Calculated properties

Ti8Nb3SbO26 in P2/m was studied in DFT-r2SCAN, where its bulk modulus equals 185 GPa.
Within DFT-r2SCAN, Cs2Rh2Cu4P5 in I4/mmm is found to have a bulk modulus of 57 GPa.
GdHO in F-43m was studied in DFT-r2SCAN, where its bulk modulus equals 128 GPa.
Within r2SCAN+U, TiCl4 in P2_1/c is found to have a bulk modulus of 4 GPa.
Within r2SCAN+rVV10, Li2MgB4C4 in C2/m is found to have a bulk modulus of 163 GPa.
Within DFT-r2SCAN, Ti2O in Fd-3m is found to have a bulk modulus of 183 GPa.
Within DFT-r2SCAN, Rh7In3Sn6 in P-31m is found to have a bulk modulus of 139 GPa.
CaAuAs in P6_3/mmc was studied in DFT-r2SCAN, where its bulk modulus equals 69 GPa.
WMoC2 in P-6m2 was studied in DFT-r2SCAN, where its bulk modulus equals 384 GPa. Experimentally, Mo0.5W0.5C (alloy, P-6m2) has a bulk modulus of 399.9 GPa (in situ high-pressure XRD).
Within DFT-r2SCAN, BaAu5 in P6/mmm is found to have a bulk modulus of 93 GPa.
Within r2SCAN+rVV10, Mg4HfTi3N8 in C2/m is found to have a bulk modulus of 214 GPa.
Within r2SCAN+rVV10, Si24O47 in P2 is found to have a bulk modulus of 27 GPa.
FeGaAlSe4 in I-4 was studied in DFT-r2SCAN, where its bulk modulus equals 43 GPa.
LaRhZnSi2 in I-4m2 was studied in DFT-r2SCAN, where its bulk modulus equals 122 GPa.
Within DFT-r2SCAN, HfF3 in Pnma is found to have a bulk modulus of 109 GPa.
Ba5Ta4O14 in C2/m was studied in DFT-r2SCAN, where its bulk modulus equals 129 GPa.
Within r2SCAN+rVV10, LiIn5Se8 in P4_332 is found to have a bulk modulus of 58 GPa.
Within DFT-r2SCAN, V3Pd in P4/nmm is found to have a bulk modulus of 154 GPa.
Within DFT-r2SCAN, BN in F-43m is found to have a bulk modulus of 392 GPa. When it is measured, the bulk modulus is 382 GPa (zincblende, angle-dispersive XRD).
Within DFT-r2SCAN, TaAl3 in Pm-3m is found to have a bulk modulus of 137 GPa.
Within DFT-r2SCAN, Sc2Hf2GeSi2Se in Cmcm is found to have a bulk modulus of 115 GPa.
LiThB4C4 in P4/mnc was studied in DFT-r2SCAN, where its bulk modulus equals 167 GPa.
PtAg3 in I4/mmm was studied in DFT-r2SCAN, where its bulk modulus equals 136 GPa.
Within DFT-r2SCAN, Ra2Pa2O7 in Cmcm is found to have a bulk modulus of 96 GPa.
Li3Ni2TiO6 in C2 was studied in r2SCAN+U, where its bulk modulus equals 129 GPa.
Within DFT-PBEsol, GeTa2O6 in C2/c is found to have a bulk modulus of 127 GPa.
Within DFT (LDA), OsGe2 in C2/m is found to have a bulk modulus of 190 GPa.
Within DFT-r2SCAN, La2InGe2 in P4/mbm is found to have a bulk modulus of 61 GPa.
Within r2SCAN+U, Sr7GdMn8Se8O48 in P1 is found to have a bulk modulus of 122 GPa.
Within DFT-r2SCAN, Ni2AlSi in P2_1 is found to have a bulk modulus of 191 GPa.
Within r2SCAN+rVV10, LaPt6 in R-3m is found to have a bulk modulus of 204 GPa.
Within DFT (LDA), Nb4AuC3 in P6_3/mmc is found to have a bulk modulus of 266 GPa.